| Compound | Symmetry | Case | Theory | Remark | Calculated maximum bandgap in the neighbourhood of the Fermi energy [eV] | Calculated HOMO-LUMO energy gap ΔEHL [eV] | experiment |
|---|---|---|---|---|---|---|---|
| NbSr2N3 | C2/c | Ta-for-Nb substitution, substituted fraction x = 1/4 | HSE06 | - | 3.442 | 3.442 | - |
| YScInN3 | P2/m | O substituting for N (next to 3 In, 1 Sc and 2 Y), 1 in 12 | r²SCAN | - | 1.536 | 0.000 | - |
| Bi12Sn3S20Cl | P31m | - | rVV10 | - | 0.501 | 0.000 | - |
| ordered In0.5Ga0.5N | P-4m2 | As-for-N substitution (next to 4 In), substituted fraction x = 1/16 | HSE06 | - | 0.533 | 0.533 | In0.5Ga0.5N (alloy, wurtzite, P63mc): band gap = 1.75 eV (film, 295 K, optical absorption) |
| BeSe (beryllium selenide) | - | 2D sheet | HSE06 | - | 3.975 | 3.975 | - |
| Cs2Mn3Se4 | Ibam | Bi substituting for Mn (site 1 of 2), 1 in 12 | r²SCAN+rVV10 | not the ground state | 0.543 | 0.443 | - |
| InFrO2 | I-42d | - | DD-RSH-CAM | - | 4.502 | 4.502 | - |
| LiH3N3C3O3Cl | R3m | - | SCAN0 | - | 7.518 | 7.518 | - |
| Al5Ga5CdO16 | Cm | neutral O vacancy (site 8 of 12), calculated in a cell of 27 atoms | HSE06 | - | 3.593 | 3.593 | - |
| WSe2 (tungsten diselenide) | P-6m2 | Ta-for-W substitution (site 1 of 3), substituted fraction x = 1/12 | HSE06 | - | 1.054 | 0.000 | WSe2 (P-6m2): optical gap = 1.67 eV (film, 1 layer, photoluminescence) |
| Zn2MgSSe2 | I-4m2 | neutral S vacancy, calculated in a cell of 54 atoms | r²SCAN | - | 2.055 | 2.055 | - |
| Sb3O4Cl | P2/c | - | PBEsol | - | 2.547 | 2.547 | - |